Formula & Symmetry & Case & Method & Volume [A^3/atom] & lab value \\
\hline
pyrochlore Sc2Si2O7 & Fd-3m, #227 & -1% biaxial strain parallel to (111) & r2SCAN+D3(BJ)-ATM & 8.9 & unstrained Sc2Si2O7 (C2/m): volume = 11.47 Å³/atom (diffraction) \\
calcium vanadium zinc fluoride CaVZnF6 & P312, #149 & +3.6% biaxial strain parallel to (0001) & r2SCAN meta-GGA & 13.4 & - \\
HfTiAu & P4/nmm & - & HSE06 hybrid DFT & 18.6 & - \\
MgZnGa6 intermetallic & P4/mmm, #123 & - & HSE06 hybrid DFT & 18.0 & - \\
barium gold silicide BaAu2Si & Pmmn, #59 & - & r2SCAN+rVV10 & 24.6 & - \\
RbY2AgS4 & P-6m2 & - & rSCAN & 24.4 & - \\
SnSi4Ge5 & Imm2, #44 & - & PET-MAD-S 1.6 (machine-learned potential) & 22.7 & - \\
BaCaSn intermetallic & Pnma, #62 & - & PET-MAD-S 1.6 (machine-learned potential) & 38.0 & - \\
AgCu intermetallic & Pm-3m, #221 & - & EAM (force field) & 14.8 & - \\
CuPt4 & I4/m & +1.6% biaxial strain in the (001) plane & HSE06 hybrid DFT & 14.7 & - \\
MgSe & P42/mnm & - & r2SCAN meta-GGA & 27.4 & - \\
Sc6Bi2SbS3 & C2/m, #12 & -1.6% axial strain in the [010] direction & DFT (PBEsol) & 20.7 & - \\